formula & symmetry & system & theory & remark & result & experiment \\
\hline
triclinic C6H14N4O4S2 & P-1 & - & r2SCAN+D4 & - & V/N 10.1 Å3/atom & volume = 10.37 Å³/atom (100 K, diffraction) \\
In2GaTe2S & P4mm & - & TM & - & electronic DOS in a window of about ±0.2 eV centered on the Fermi energy 0.375 states/eV per atom & - \\
A15 V3Au & Pm-3n & -1% uniaxial strain parallel to [110] & HSE06 & - & calculated VBM–CBM gap 0.00 eV & unstrained V3Au (A15, Pm-3n): band gap = 0 eV (a metal, no gap) \\
Mn2Co3Ga & P-3m1 & - & PBEsol & doubtful & electronic DOS in a window of about ±0.4 eV centered on the Fermi energy 0.718 states/eV per atom & - \\
Nb2GaC & R-3m & - & HSE12s & - & θD from elastic constants 440.0 K & - \\
trigonal zirconium molybdate & P-3m1 & - & LDA & - & V/N 15.1 Å3/atom & ZrMo2O8 (C2/c): volume = 13.00 Å³/atom (diffraction) \\
trigonal Br6 Ca6 O2 S1 & P-31m & - & SevenNet-l3i5+D3(BJ) (machine-learned potential) & - & compression modulus 21 GPa & - \\
alpha-cesium perrhenate & I41/amd & at 6 GPa & r2SCAN0 & - & calculated VBM–CBM gap 6.73 eV & - \\
AcRuCoO6 & P-31c & - & PBEsol & - & formation energy per atom -1.78 eV per atom & - \\
Sc2Te3 & Fddd & - & HSE06 & - & V/N 30.1 Å3/atom & volume = 29.41 Å³/atom (298 K, diffraction) \\
trigonal Ba1 Gd2 Se3 & P-3m1 & at the lattice parameters of BaLa2Se3 & r²SCAN & - & shear sound speed (polycrystalline) 2.007 km/s; θD from elastic constants 211.3 K & - \\
Ba4CuAuSb2 & P4/mmm & - & HSE06 & - & V/N 35.3 Å3/atom & - \\
monoclinic Li2 Mn1 Se4 Zr1 & P2/m & ↑↓↑↓ spin stacking of (010) planes & HSE06 & - & net spin moment 0.00 μ_B/atom & - \\
monoclinic C10H10F6IN2P & C2/m & - & HSE06+D3(BJ) & doubtful: it includes the strain energy of another functional's geometry & formation energy per atom -0.70 eV per atom & - \\
tetragonal ordered HfTaTe0.25Se0.75 & I4mm & - & HSEsol & - & calculated VBM–CBM gap 0.00 eV & - \\
trigonal S2 Se6 Sn3 Ta1 & P3m1 & - & mBEEF & doubtful: it includes the strain energy of another functional's geometry & formation energy per atom -0.40 eV per atom & - \\